Computed values

Ba2TiSnO6 in P4/mmm by PBE -> volume per atom 13.8 Å³ per atom
Pt8In2P in P4/mmm by PET-OMAD-S (machine-learned potential) -> volume per atom 15.7 Å³ per atom
CdZn3Te4 in Amm2, +1.6% uniaxial strain along [001] by PET-MAD-S 1.6 (machine-learned potential) -> volume per atom 30.2 Å³ per atom
ordered Hg0.5Cd0.5Se0.5Te0.5 in R3m by Stillinger-Weber (force field) -> volume per atom 30.9 Å³ per atom
Tb2Zn2MnO7 in P-421m by PBE+U -> volume per atom 13.1 Å³ per atom
CoIr2 in P-3m1, +2% biaxial strain in the (0001) plane by PBE -> volume per atom 13.9 Å³ per atom
layered perovskite Sr2RuO4 in I4/mmm by SevenNet-l3i5 (machine-learned potential) -> volume per atom 14.1 Å³ per atom; vs lab value: volume 13.75 Å³/atom (diffraction)
rocksalt MgO, at a pressure of 5 GPa by PBE -> volume per atom 9.3 Å³ per atom; vs lab value: MgO (Fm-3m) at ambient pressure: volume 9.34 Å³/atom (296 K, diffraction)
ZrSi2O6 in C222, at 8 GPa by PET-OMat-S (machine-learned potential) -> volume per atom 16.0 Å³ per atom
ordered Sn0.6Si0.4 in Cm by PBEsol -> volume per atom 28.2 Å³ per atom
SiO2 in P6522 by PET-MAD-S 1.6 (machine-learned potential) -> volume per atom 18.0 Å³ per atom; vs lab value: SiO2 (P3221): volume 13.03 Å³/atom (diffraction)
HfNbTi2Si4 in Pmmm, biaxially strained by +1.6% in the (100) plane by PET-OMat-S (machine-learned potential) -> volume per atom 16.1 Å³ per atom